First-principles data

[r2SCAN] MnFePdNi (No. 10) (remark: not the ground state): Poisson's ratio (Hill) = 0.323, longitudinal sound velocity v_l (polycrystalline) = 5.237 km/s, aggregate shear-wave velocity V_S = 2.680 km/s, Debye temperature (elastic) = 377.7 K
[r2SCAN] Lu3AlO (No. 221): Poisson's ratio (Hill) = 0.264, longitudinal sound velocity v_l (polycrystalline) = 4.164 km/s, aggregate shear-wave velocity V_S = 2.356 km/s, Debye temperature (elastic) = 290.9 K
[BEEF-vdW] Cu3IrCd8 (Pm-3m): Poisson's ratio (Hill) = 0.445, longitudinal sound velocity v_l (polycrystalline) = 2.684 km/s, aggregate shear-wave velocity V_S = 0.847 km/s, Debye temperature (elastic) = 102.0 K
[PBEsol] Ti6NiAl (No. 200): Poisson's ratio (Hill) = 0.365, longitudinal sound velocity v_l (polycrystalline) = 5.948 km/s, aggregate shear-wave velocity V_S = 2.741 km/s, Debye temperature (elastic) = 370.7 K
[PBEsol] Y6In2O (No. 225): Poisson's ratio (Hill) = 0.261, longitudinal sound velocity v_l (polycrystalline) = 4.454 km/s, aggregate shear-wave velocity V_S = 2.534 km/s, Debye temperature (elastic) = 289.7 K
[PBEsol] ordered In0.25Ga0.5Al0.25Sb (No. 111): Poisson's ratio (Hill) = 0.275, Vickers hardness (empirical model) = 3.898 GPa, longitudinal sound velocity v_l (polycrystalline) = 3.966 km/s, aggregate shear-wave velocity V_S = 2.211 km/s, Debye temperature (elastic) = 235.4 K
[PBEsol] CsFeF6 (No. 166) (remark: doubtful: two programs disagree under PBEsol): Poisson's ratio (Hill) = 0.328
[r2SCAN] AuPbAs (No. 198): Poisson's ratio (Hill) = 0.398, longitudinal sound velocity v_l (polycrystalline) = 2.903 km/s, aggregate shear-wave velocity V_S = 1.195 km/s, Debye temperature (elastic) = 139.9 K
[PBEsol] Pt7Sn (No. 225): Poisson's ratio (Hill) = 0.392, longitudinal sound velocity v_l (polycrystalline) = 4.129 km/s, aggregate shear-wave velocity V_S = 1.743 km/s, Debye temperature (elastic) = 235.1 K
[PBEsol] Fe2Ni (No. 71): Poisson's ratio (Hill) = 0.343, longitudinal sound velocity v_l (polycrystalline) = 5.887 km/s, aggregate shear-wave velocity V_S = 2.881 km/s, Debye temperature (elastic) = 432.7 K [measured: Fe2Ni (alloy, Fm-3m): Debye temperature 372.7 K (from elastic constants, from ultrasonic elastic constants at 298 K)]
[PBEsol] CaIn (Pm-3m), on the lattice of CaLi (remark: doubtful): Poisson's ratio (Hill) = 0.225
[LDA] cubic BaNbO3: Poisson's ratio (Hill) = 0.278, longitudinal sound velocity v_l (polycrystalline) = 7.007 km/s, aggregate shear-wave velocity V_S = 3.889 km/s, Debye temperature (elastic) = 544.6 K
[rVV10] LiTiRhPb (No. 216), on the lattice of LiZrRhPb: Poisson's ratio (Hill) = 0.356, longitudinal sound velocity v_l (polycrystalline) = 3.568 km/s, aggregate shear-wave velocity V_S = 1.688 km/s, Debye temperature (elastic) = 215.5 K
[r2SCAN] ordered Cd0.75Hg0.25S0.5Te0.5 (No. 160): Poisson's ratio (Hill) = 0.361, longitudinal sound velocity v_l (polycrystalline) = 3.372 km/s, aggregate shear-wave velocity V_S = 1.574 km/s, Debye temperature (elastic) = 169.4 K
[r2SCAN] Cs2ThCl6 (No. 225): Poisson's ratio (Hill) = 0.289, longitudinal sound velocity v_l (polycrystalline) = 2.148 km/s, aggregate shear-wave velocity V_S = 1.171 km/s, Debye temperature (elastic) = 118.5 K
[r2SCAN] Cr6GaP (No. 200): Poisson's ratio (Hill) = 0.253, longitudinal sound velocity v_l (polycrystalline) = 7.786 km/s, aggregate shear-wave velocity V_S = 4.478 km/s, Debye temperature (elastic) = 659.5 K